Ti2Ru3Al intermetallic (#123), under biaxial strain of +3.6% in the (001) plane, other dimensions fixed; DFT-r2SCAN; energy relative to the unstrained cell: 56.49 meV/atom; mean in-plane stress, positive in tension: 16.51 GPa
beta-cristobalite-type GeO2 (#122), uniaxial [001] strain of +2.4%; DFT-PBEsol; volume: 16.1 Å³ per atom [experimental value: unstrained GeO2 (P42/mnm): volume 9.22 Å³/atom (diffraction)]
MgTaIr2 intermetallic (#47); PET-MAD-S 1.6 (machine-learned potential); volume: 15.6 Å³ per atom
Fe6Al3VSi2 (Cmmm); DFT-PBEsol; lowest optical phonon at the zone centre (negative if imaginary): 186.0 cm⁻¹
BaMgIn3 intermetallic (#119), -0.5% equibiaxial strain in (001); r²SCAN+D3(BJ)-ATM+SOC; density of states within about 0.2 eV of the Fermi level: 0.296 states/eV per atom; energy relative to the unstrained cell: 0.344 meV/atom; mean in-plane stress, positive in tension: -0.413 GPa
HfCuPd3Zn intermetallic (#160); DFT (LDA) (remark: doubtful: it includes the strain energy of another functional's geometry); formation energy: -0.39 eV per atom
SrCuO2 (Cmcm), -3% biaxial strain in the (010) plane, other dimensions held; optPBE-vdW; energy relative to the unstrained cell: 17.92 meV/atom; mean in-plane stress, positive in tension: -6.674 GPa
δ-Al3Pd2; MACE-MPA-0 (machine-learned potential); lowest optical phonon at the zone centre (negative if imaginary): 124.5 cm⁻¹
CsNa2Bi intermetallic (#166); SCAN0; calculated band gap: 1.07 eV
gamma′-Ni3Ti; r²SCAN+rVV10 (remark: doubtful: it includes the strain energy of another functional's geometry); formation energy: -0.45 eV per atom [experimental value: Ni3Ti (hexagonal, P63/mmc): formation enthalpy -139.3 kJ/mol (298 K)]
LaAu2Zn2B (P4/mmm), on the lattice of LaRh2Zn2B; DFT-HSE06; density of states within about 0.2 eV of the Fermi level: 0.437 states/eV per atom
MnCu8 intermetallic (#139); MACE-MPA-0 (machine-learned potential) (remark: not the ground state); bulk modulus: 129 GPa
Li3NbS3Te (#160); LAK; calculated smallest direct gap: 2.841 eV
HfPtPdAu intermetallic (#119); DFT-HSE06; formation energy: -0.94 eV per atom
LaOSe (#139), fixed LaSO cell; PBEsol0; calculated band gap: 3.00 eV
barium rhodium gallium arsenide (BaRh2GaAs) (#107), -0.5% equibiaxial strain in (100); MS-PBEl; calculated band gap: 0.00 eV
indium aluminum nitride (In3AlN4) (#38); DFT-PBEsol; volume: 14.1 Å³ per atom
Mg2ZnSeTe2 (I-4m2); DFT-r2SCAN; hole mass (harmonic mean over directions): 0.415 m_e
platinum boride (PtB) (#62); TM; formation energy: -0.02 eV per atom
NiCu4 intermetallic (#87), +2.4% equibiaxial strain in (001); DFT-r2SCAN; calculated band gap: 0.00 eV [experimental value: unstrained Cu0.8Ni0.2 (alloy): band gap 0 eV (metallic, no gap)]
AsGa2P (#156), [11-20], [1-100] shear strain component = +3.38%; GFN1-xTB (tight binding); energy relative to the unstrained cell: 2.861 meV/atom; shear stress: 1.185 GPa
wurtzite AlP; DFT-r2SCAN (remark: without LO-TO splitting); highest zone-center phonon frequency: 438 cm⁻¹
ZrTi3Au4 intermetallic (#99); PET-MAD-S 1.6 (machine-learned potential); shear modulus (Hill average): 55.57 GPa; Young's modulus (Hill average): 145.7 GPa; elastic constant C11: 232.5 GPa; elastic constant C12: 48.32 GPa; elastic constant C13: 105.0 GPa; elastic constant C33: 172.0 GPa
titanium niobium silicide (Ti2NbSi2) (#127), uniaxial [110] strain of -1.5%; DFT-r2SCAN; lowest optical phonon at the zone centre (negative if imaginary): 121.2 cm⁻¹
2H-MoTe2 (#194), ε = +1% along [11-20], all other strain components zero; rev-vdW-DF2; lowest optical phonon at the zone centre (negative if imaginary): 24.09 cm⁻¹
IrCuAl4 (I422); DFT-HSE06; density of states within about 0.2 eV of the Fermi level: 0.334 states/eV per atom
As3Ba4I3Ra2 (#2); DFT-r2SCAN; highest zone-centre vibration of the computed cell: 135.1 cm⁻¹; energy of mixing from Ra2AsI and Ba2AsI in the R-3m structure: 2.753 meV/atom
Pb3STe3Zn (#160); DFT-r2SCAN; density: 6.243 g/cm³; mean distance to the nearest neighbour: 2.666 Å; lattice constant a: 8.741 Å; lattice constant c: 13.29 Å; mean distance from the Pb site to its 4 nearest neighbours: 3.079 Å
beryllium cadmium selenide (BeCdSe2) (#8), under 1 GPa; DFT-PBEsol; lowest optical phonon at the zone centre (negative if imaginary): 36.57 cm⁻¹; mean electronic relative permittivity: 7.024; long-wavelength refractive index (mean over directions): 2.650
SrMg2PtSn intermetallic (#42); DFT-r2SCAN; lattice constant a: 6.486 Å; lattice constant b: 6.488 Å; lattice constant c: 11.76 Å; density: 6.039 g/cm³; mean distance to the nearest neighbour: 2.823 Å; mean distance from Sn to its 5 nearest neighbours: 2.878 Å
As2Cd2PSbSi2 (#5), uniaxial [010] strain of +1%; r²SCAN0; volume: 24.4 Å³ per atom
V5Mo2 intermetallic (#139), under 5 GPa; DFT-r2SCAN; change in volume: -2.200 %